Computed values

crystal & space group & system & functional & lowest Γ-point optical phonon frequency (r2SCAN, negative if imaginary) [cm⁻¹] & maximum Γ-point phonon frequency ω_max (r²SCAN, no non-analytic term correction) [cm⁻¹] & lowest r2SCAN phonon frequency at zone-boundary points q = G/2 (negative if imaginary) [cm⁻¹] & softest unstable phonon frequency calculated with the r2SCAN functional (negative, or 0 if there is none) [cm⁻¹] & highest phonon frequency calculated with r2SCAN [cm⁻¹] & r²SCAN mean phonon frequency [cm⁻¹] & lab value \\
\hline
rocksalt CaSe & - & - & r2SCAN, harmonic & 180 & 180 & 86 & 0 & 265 & 152 & highest zone-centre phonon 168 cm⁻¹ (single crystal, infrared reflection) \\
monoclinic potassium manganese oxide (KMn4O8) & #8 & element: K & r2SCAN, harmonic & 87 & 773 & 43 & 0 & 783 & 399 & - \\